First-principles data

Task: estimate the LDA result for CaHfCo5Ni5 [Cmm2, #35] (-3.6% uniaxial strain along [010]).
Answer: a 4.766 Å, cell parameter along the b axis 7.817 Å, unit-cell edge length c 7.764 Å, theoretical density 9.262 g/cm3, ⟨dNN⟩ 2.353 Å and minimum first-shell coordination distance d_min of Hf 2.537 Å

Experimentally, unstrained Au5Sn (ζ', R32) has a density of 16300 kg/m³. Experimentally, unstrained Au5Sn (R32) has a = 5.092, c = 14.333 Å (diffraction).
Task: estimate the PBE result for ζ′-Au5Sn (-3% uniaxial strain along [1-100]).
Answer: a 5.086 Å, unit-cell edge length c 14.76 Å, theoretical density 16.24 g/cm3, ⟨dNN⟩ 2.890 Å, minimum first-shell coordination distance d_min of Sn 2.899 Å and d_max from Sn to its first coordination shell 3.031 Å

When PbCl2 (Pnma) is measured, a = 7.605 Å (compiled crystal data, on the paper's own axes) and the density is 5.8 g/cm³ (cotunnite, 298 K).
Task: estimate the r²SCAN result for cotunnite (plumbous chloride) [Pnma, #62].
Answer: a 7.659 Å, cell parameter along the b axis 4.549 Å, unit-cell edge length c 9.160 Å, theoretical density 5.788 g/cm3, ⟨dNN⟩ 2.857 Å and minimum first-shell coordination distance d_min of Cl 2.835 Å

Task: estimate the PBEsol result for Ba2NiMoSe6 [Fm-3m, #225] (at 3 GPa).
Answer: a 9.725 Å, theoretical density 6.522 g/cm3, ⟨dNN⟩ 2.598 Å, minimum first-shell coordination distance d_min of Mo 2.489 Å, d_max from Mo to its first coordination shell 2.489 Å and volumetric strain -3.800 %

Task: estimate the PBE+D3(BJ) result for MoVS4 [P-3m1] (+1% uniaxial strain along [1-100]).
Answer: a 3.165 Å, unit-cell edge length c 23.60 Å, theoretical density 4.491 g/cm3, ⟨dNN⟩ 2.369 Å, minimum first-shell coordination distance d_min of V 2.340 Å and d_max from V to its first coordination shell 2.352 Å

Q: What does PBE+U give for CaTi2Cr2O9 [Pmmn, #59]?
A: The a is 3.743 Å, the cell parameter along the b axis is 14.33 Å and the unit-cell edge length c is 6.667 Å.

When Rb2Se (cubic, Fm-3m) at ambient pressure is measured, a = 8.01 Å and the density is 3.16 g/cm³.
Q: What does r²SCAN give for antifluorite Rb2Se [Fm-3m] (at 4 GPa)?
A: The a is 7.595 Å, the theoretical density is 3.789 g/cm3, the ⟨dNN⟩ is 3.289 Å, the minimum first-shell coordination distance d_min of Se is 3.289 Å, the d_max from Se to its first coordination shell is 3.289 Å and the volumetric strain is -16.11 %.

Q: What does r²SCAN give for Pt6GeSi2 [P-6, #174] (-2% uniaxial strain along [0001])?
A: The a is 6.585 Å, the unit-cell edge length c is 3.545 Å, the theoretical density is 16.21 g/cm3, the ⟨dNN⟩ is 2.468 Å, the minimum first-shell coordination distance d_min of Ge is 2.423 Å and the d_max from Ge to its first coordination shell is 2.423 Å.

Task: estimate the PBEsol result for GaAlSb2 [R3m] (at 3 GPa).
Answer: a 4.272 Å, unit-cell edge length c 20.92 Å, theoretical density 5.127 g/cm3, ⟨dNN⟩ 2.611 Å and mean distance between the antimony site and the 4 closest atoms 2.616 Å

Task: estimate the PBEsol result for HfMoFe2Sb2 [R3m, #160] (+1% biaxial strain in the (0001) plane).
Answer: a 4.229 Å, unit-cell edge length c 20.16 Å, theoretical density 10.05 g/cm3, ⟨dNN⟩ 2.473 Å, minimum first-shell coordination distance d_min of Hf 2.606 Å and d_max from Hf to its first coordination shell 2.985 Å

In experiments on unstrained NiO (NaCl type, rhombohedrally distorted, R-3m), a = 4.18 Å. In experiments on unstrained NiO (trigonal, R-3m), the density is 6.79 g/cm³ (296 K, X-ray density).
Q: What does PBE give for nickelous oxide (NiO) [R-3m, #166] (-1.5% biaxial strain in the (0001) plane)?
A: The a is 2.928 Å, the unit-cell edge length c is 7.348 Å, the theoretical density is 6.822 g/cm3, the ⟨dNN⟩ is 2.087 Å, the minimum first-shell coordination distance d_min of O is 2.087 Å and the d_max from O to its first coordination shell is 2.087 Å.

Q: What does PBE give for PtNiSi2 [Pmc21] (-1% uniaxial strain along [010])?
A: The a is 3.495 Å, the cell parameter along the b axis is 5.796 Å, the unit-cell edge length c is 5.416 Å, the theoretical density is 9.382 g/cm3, the ⟨dNN⟩ is 2.334 Å and the minimum first-shell coordination distance d_min of Pt is 2.396 Å.

Q: What does PBE give for SrPbF4 [R-3m, #166] (+2% biaxial strain in the (0001) plane)?
A: The a is 4.281 Å, the unit-cell edge length c is 20.11 Å, the theoretical density is 5.788 g/cm3, the ⟨dNN⟩ is 2.539 Å, the minimum first-shell coordination distance d_min of Sr is 2.510 Å and the d_max from Sr to its first coordination shell is 2.593 Å.

Q: What does r²SCAN give for Sr2PbTi3O9 [P4/mmm, #123]?
A: The a is 3.921 Å, the unit-cell edge length c is 11.77 Å, the theoretical density is 6.147 g/cm3, the ⟨dNN⟩ is 2.119 Å, the minimum first-shell coordination distance d_min of Ti is 1.952 Å and the d_max from Ti to its first coordination shell is 1.979 Å.

Measurements on Ti2P (P-62m) find a = 6.715, c = 3.462 Å (Fe2P type). Measurements on Ti2P (phase not stated) find a density of 4.67 g/cm³ (X-ray).
Task: estimate the PBEsol result for Ti2P [P-62m, #189].
Answer: a 6.556 Å, unit-cell edge length c 3.465 Å, theoretical density 4.894 g/cm3 and ⟨dNN⟩ 2.499 Å

Task: estimate the PBE+U result for Mn2CoSb2O8 [P21/c].
Answer: a 5.825 Å, cell parameter along the b axis 9.364 Å, unit-cell edge length c 9.951 Å and conventional-cell β 124.3 deg

Q: What does PBEsol give for Ti3Ag [Pm-3m, #221]?
A: The a is 4.037 Å, the theoretical density is 6.348 g/cm3 and the ⟨dNN⟩ is 2.854 Å.

Q: What does PBE+D3(BJ) give for HfNb3S8 [P-3m1, #164]?
A: The a is 6.771 Å, the unit-cell edge length c is 5.726 Å, the theoretical density is 5.213 g/cm3 and the ⟨dNN⟩ is 2.477 Å.

Task: estimate the PBE result for NbVN2 [Pmma, #51].
Answer: a 5.378 Å, cell parameter along the b axis 2.899 Å, unit-cell edge length c 5.005 Å, theoretical density 7.313 g/cm3, ⟨dNN⟩ 2.137 Å and minimum first-shell coordination distance d_min of N 2.129 Å

Q: What does LDA give for In2GaP3 [Cm, #8] (-0.5% biaxial strain in the (001) plane)?
A: The a is 6.925 Å, the cell parameter along the b axis is 12.00 Å, the unit-cell edge length c is 6.985 Å, the theoretical density is 4.755 g/cm3, the ⟨dNN⟩ is 2.407 Å and the minimum first-shell coordination distance d_min of Ga is 2.345 Å.

As measured, Ge (Ia-3) has a = 6.932 Å (BC8, 298 K, metastable, recovered from high pressure, powder X-ray diffraction) and a density of 5846 kg/m³, or 5.846 g/cm³ (δ, cubic, metastable, decompressed from high pressure).
Q: What does PBEsol give for germanium (Ge) [Ia-3, #206]?
A: The a is 6.949 Å, the theoretical density is 5.750 g/cm3, the ⟨dNN⟩ is 2.456 Å, the minimum first-shell coordination distance d_min of Ge is 2.456 Å and the d_max from Ge to its first coordination shell is 2.498 Å.

In the lab, YCo2Ge2 (I4/mmm) shows a = 3.97, c = 10.06 Å (ThCr2Si2-type tetragonal, 300 K, powder x-ray diffraction).
Q: What does PBEsol give for YCo2Ge2 [I4/mmm]?
A: The a is 3.903 Å, the unit-cell edge length c is 10.01 Å, the theoretical density is 7.667 g/cm3 and the ⟨dNN⟩ is 2.451 Å.

Task: estimate the r²SCAN result for SnPbGe2 [Pmn21, #31] (-1% biaxial strain in the (001) plane).
Answer: a 4.359 Å, cell parameter along the b axis 8.731 Å, unit-cell edge length c 6.294 Å, theoretical density 6.532 g/cm3, ⟨dNN⟩ 2.667 Å and minimum first-shell coordination distance d_min of Pb 2.719 Å

Q: What does PBEsol give for Ta4Mo2RuCo [R-3m] (-2% biaxial strain in the (0001) plane)?
A: The a is 4.358 Å, the unit-cell edge length c is 22.20 Å, the theoretical density is 14.67 g/cm3, the ⟨dNN⟩ is 2.678 Å, the minimum first-shell coordination distance d_min of Co is 2.673 Å and the d_max from Co to its first coordination shell is 2.751 Å.